ordered W₀.₄Mo₀.₆N (P6̄m2), +1.6% biaxial strain parallel to (0001) by DFT (PBEsol) -> cell volume per atom 10.2 A^3/atom
MgAg₂SiS₄ (I4̄) by SevenNet-0 (machine-learned potential) -> cell volume per atom 22.3 A^3/atom
SnBiSbS4 (I-4m2) by DFT (PBE) -> cell volume per atom 25.8 A^3/atom
TiIr3O8 (Cmmm), +1% uniaxial strain along [001] by DFT (PBE) -> cell volume per atom 10.9 A^3/atom
Mg2Cd3Te5 (R3m), -1% uniaxial strain along [0001] by PET-MAD-S 1.6 (machine-learned potential) -> cell volume per atom 34.5 A^3/atom
RhCuAl₄ (P4/mmm), under 9 GPa pressure by MACE-MPA-0 (machine-learned potential) -> cell volume per atom 15.5 A^3/atom
AgIn (P6̄m2) by DFT (PBEsol) -> cell volume per atom 19.9 A^3/atom
B2 MgAg (Pm3̄m) by DFT-LDA -> cell volume per atom 17.0 A^3/atom; vs measured: volume 16.85 Å³/atom (diffraction)